Calculated properties

[HSE] SnPbGe6S3Se5, sheet: calculated band gap E_g = 1.52 eV
[DFT-LDA] CsRbPdCl6 (F-43m): calculated band gap E_g = 1.06 eV
[DFT-LDA] BeZnO2 (P3m1, No. 156): calculated band gap E_g = 2.44 eV
[PBE+D3(BJ)] TaNbMo2O11 (R3m, No. 160), freestanding sheet, 2 monolayers: calculated band gap E_g = 2.35 eV
[PBE+D3(BJ)] Ti4N4Cl3Br (Fmm2, No. 42), freestanding sheet, 1 monolayer: calculated band gap E_g = 0.61 eV
[GGA-PBEsol] AlGaN2(10-10) (R-3m, No. 166), 5.1 Å thick layer: calculated band gap E_g = 0.00 eV
[HSE06+D3(BJ)] Zn4Cd4S4Se3Te (Pm, No. 6): calculated band gap E_g = 1.37 eV
[LAK] HfZrTi2Ge2Si6 (C2, No. 5): calculated band gap E_g = 0.00 eV
[revPBE] TiVSi4 (P2/c), (001) surface, 8.1 Å film: calculated band gap E_g = 0.00 eV
[PBE+D3(BJ)] PtS2 (P-3m1), sheet, 3 layers: calculated band gap E_g = 0.59 eV; vs expt.: PtS2 (1T layered, P-3m1): band gap 1.03 eV (few layers, film, 3.8 nm, 77 K, STS)
[HSE] zinc-blende gallium(III) arsenide (F-43m, No. 216): calculated band gap E_g = 1.27 eV; vs expt.: band gap 1.43 eV (zincblende)
[GGA-PBE] diamond-cubic germanium(111) (Fd-3m, No. 227), slab thickness 19.7 Å, H-passivated: calculated band gap E_g = 0.39 eV
[GGA-PBE] Sr3P4 (Fdd2, No. 43): calculated band gap E_g = 0.87 eV
[r2SCAN+rVV10] geikielite (magnesium metatitanate) (R-3, No. 148), (0001) facet, 13.9 Å thick layer: calculated band gap E_g = 4.03 eV; vs expt.: bulk MgTiO3 (R-3): band gap 3.7 eV (298 K)
[GGA-PBEsol] Hf2TiZr3N4 (Cm, No. 8): calculated band gap E_g = 0.00 eV
[PBEsol0] Al4Sb2AsP (P-42m, No. 111): calculated band gap E_g = 1.91 eV
[GGA-PBE] Be3LaYAs4 (P-6m2): calculated band gap E_g = 0.00 eV
[GGA-PBEsol] Th2Al(101) (I4/mcm, No. 140), 6.7 Å thick layer: calculated band gap E_g = 0.00 eV; vs expt.: bulk Th2Al (C16 (Al2Cu type), I4/mcm): band gap 0 eV (a metal, no gap)
[HSEsol] Cd5S2Se2Te (I-4m2), (100) surface, 4.3 Å film: calculated band gap E_g = 2.36 eV
[r2SCAN+rVV10] rutile titania(110) (P42/mnm, No. 136), 9.7 Å thick layer: calculated band gap E_g = 1.76 eV; vs expt.: bulk TiO2 (rutile, P42/mnm): band gap 3.05 eV
[GGA-PBEsol] Al4BSb3As2 (Cm, No. 8): calculated band gap E_g = 0.59 eV
[PBE+D3] GaAlO3(0001) (R-3, No. 148), 13.4 Å thick layer: calculated band gap E_g = 3.49 eV; vs expt.: GaAlO3 (alloy, R-3c): band gap 6.45 eV (film, XPS energy-loss onset)
[HSE06@PBE] ferroelectric LN(11-20), 10.3 Å thick layer: calculated band gap E_g = 5.12 eV; vs expt.: bulk LiNbO3 (R3c): optical gap 3.78 eV
[PBE0] Ca2VN3(001) (C2/c, No. 15), 5.7 Å thick layer: calculated band gap E_g = 3.40 eV
[GGA-PBE] α-tungstic oxide (P4/nmm, No. 129): calculated band gap E_g = 0.58 eV; vs expt.: WO3 (P21/c): band gap 2.6 eV (n-type)
[r²SCAN] Ta5NbC3N3 (Amm2), (010) surface, 13.6 Å film: calculated band gap E_g = 0.00 eV
[GGA-PBE] η2-AlCu(100) (C2/m, No. 12), 6.0 Å thick layer: calculated band gap E_g = 0.00 eV; vs expt.: bulk AlCu (C2/m): band gap 0 eV (metallic, no gap)
[HSEsol] Zn5S3SeTe (Imm2, No. 44): calculated band gap E_g = 1.99 eV
[PBE0@PBE] In4AlGa3Se4Te4, freestanding sheet: calculated band gap E_g = 1.80 eV
[GGA-PBEsol] PtPdSi(010) (C2/m, No. 12), 3.9 Å thick layer: calculated band gap E_g = 0.00 eV
[GGA-PBE] GeTiO3 (P4mm, No. 99): calculated band gap E_g = 1.73 eV
[GGA-PBE] β-NaS (P63/mmc): calculated band gap E_g = 1.28 eV